First-principles data

When CsTlPdSe₂ in Imm2 is calculated with DFT (LDA) (remark: doubtful), the directionally averaged hole effective mass (harmonic mean) is 1.073 m0. We ran DFT-HSE06 on Na₂LiSbSe₄ in I4̄ (on the lattice of Na2LiPSe4) and found that its calculated minimum direct energy gap is 2.248 eV, its directionally averaged hole effective mass (harmonic mean) is 0.872 m0 and its median optical excitation energy is 6.101 eV. When Cs3Rb2CuSbP in R3m is calculated with DFT-r2SCAN, the electron effective mass m* is 0.24 m0. We ran HSE12s on Hf5Al in P-62m and found that its electronic density of states near the Fermi level (within about 0.2 eV) is 0.494 states/eV per atom. We ran DFT (LDA) on Ag₂CdPbS₃Te in Cm and found that its electronic density of states near the Fermi level (within about 0.2 eV) is 0.268 states/eV per atom. We ran r²SCAN-L on Be6CdHgTe8 in F-43m and found that its median optical excitation energy is 4.939 eV. We ran DFT-HSE06 on LaTaP₂ in R3̄m and found that its calculated Eg is 0.00 eV. When V₅IrSi₂ in P4̄m2 is calculated with DFT-PBEsol, the heat of formation is -0.65 eV atom⁻¹. When PbZnS₂ in I4̄2d is calculated with evGW0@r²SCAN, the calculated Eg is 1.81 eV. When ZrRuFePb in F4̄3m is calculated with vdW-DF-C09, the electronic density of states near the Fermi level (within about 0.2 eV) is 0.267 states/eV per atom, the average electron speed at the Fermi level is 2.111 10⁵ m/s, the Voigt–Reuss–Hill shear modulus is 87.01 GPa, the Young's modulus E in the Hill approximation is 226.5 GPa, the elastic constant C11 is 292.6 GPa and the elastic constant C12 is 139.4 GPa. When TiPt₂S₂Se₄ in P3̄m1 (-1% biaxial strain in the (0001) plane) is calculated with r²SCAN+D3(BJ), the lattice constant a is 3.593 Å, the length of lattice vector c is 16.73 Å, the density is 7.260 g/cm3, the avg. NN distance rNN is 2.479 Å, the shortest bond length from Pt to its first coordination sphere is 2.485 Å and the maximum first-shell Pt–neighbour separation r_max is 2.489 Å. When Ca2LaNaSe4 in Cmmm is calculated with PET-OMAD-S (machine-learned potential) (remark: without LO-TO splitting), the highest-frequency Γ mode without LO–TO splitting is 208 cm-1. We ran rVV10 on C₁₆H₂₂N₂O₄S in P1 (at 4 GPa) and found that its lattice constant a is 4.876 Å, its unit-cell parameter b is 5.352 Å, its length of lattice vector c is 14.93 Å, its density is 1.606 g/cm3, its avg. NN distance rNN is 1.152 Å and its shortest bond length from H to its first coordination sphere is 1.026 Å. Measurements on C16H22N2O4S (P1) find a = 5.207, b = 5.876, c = 15.339 Å (single crystal, 173 K, single-crystal X-ray diffraction, on the paper's own axes). We ran DFT-r2SCAN on LaNi₂O₄ in I4₁/a and found that its net magnetic moment μ is 0.14 μB/atom. We ran DFT-r2SCAN on Si₂SnGe in C2/m (remark: doubtful: a label or description may not fit the structure that was computed) and found that its mean atomic volume is 26.2 Å³ per atom. When Zr3PtNiZnAl3 in P-6 is calculated with DFT-r2SCAN, the density is 7.322 g/cm3, the avg. NN distance rNN is 2.609 Å, the lattice constant a is 6.662 Å, the length of lattice vector c is 3.976 Å and the mean bond length between the Zn site and its 9 nearest neighbours is 2.763 Å. We ran r²SCAN+D4 on BaAs2O4 in R-3m and found that its electron effective mass m* is 1.66 m0. We ran DFT-r2SCAN on GaAlAs2 in P3m1 and found that its heat of formation is -0.53 eV atom⁻¹. We ran DFT (LDA) on Ba₂C₃ in Pnnm (remark: doubtful: it includes the strain energy of another functional's geometry) and found that its heat of formation is 0.04 eV atom⁻¹. We ran DFT-PBEsol on MnCo₃Ga₂ in P3̄m1 (at 1.5 GPa) and found that its net magnetic moment μ is 0.72 μB/atom. When In2Al3AsBi4 in R3m is calculated with DFT-PBEsol, the heat of formation is 0.04 eV atom⁻¹. We ran HSE06+D3(BJ) on C₁₂H₄Cl₄S₄ in P2₁/c (at 1 GPa) (remark: doubtful) and found that its directionally averaged hole effective mass (harmonic mean) is 4.268 m0. When PtPdNi₂SiGe₃ in Pm (-2.4% uniaxial strain along [001], other dimensions held) is calculated with rSCAN, the electronic density of states near the Fermi level (within about 0.2 eV) is 0.289 states/eV per atom. We ran MGGAC on AgCdF₃ in Pm3̄m and found that its electron effective mass m* is 0.48 m0. We ran DFT-PBEsol on Cs₂AuCuTe₂ in C2/m and found that its elastic Debye temperature θD is 90.58 K. We ran DFT-PBEsol on InGeP in P3m1 (on the lattice of AlGeP) and found that its calculated Eg is 0.54 eV. We ran DFT-HSE06 on ScIn₃S₆ in R3̄ and found that its calculated Eg is 2.14 eV. When Ga₂PAs in P4̄m2 is calculated with optB88-vdW (remark: without LO-TO splitting), the highest-frequency Γ mode without LO–TO splitting is 348 cm-1. We ran DFT-r2SCAN on HfTa₄CN₄ in R3m and found that its heat of formation is -1.15 eV atom⁻¹. When WCo4Cu in F-43m is calculated with EAM (force field), the Voigt–Reuss–Hill shear modulus is 71.42 GPa, the Young's modulus E in the Hill approximation is 189.1 GPa, the elastic constant C11 is 253.1 GPa, the elastic constant C12 is 142.4 GPa, the elastic constant C44 is 84.72 GPa and the Hill-averaged Poisson ratio is 0.324. We ran DFT-PBEsol on CrAl in Pm3̄m and found that its mean atomic volume is 13.7 Å³ per atom. When Ni5TiS2 in I4/mmm is calculated with r²SCAN+rVV10, the calculated Eg is 0.00 eV.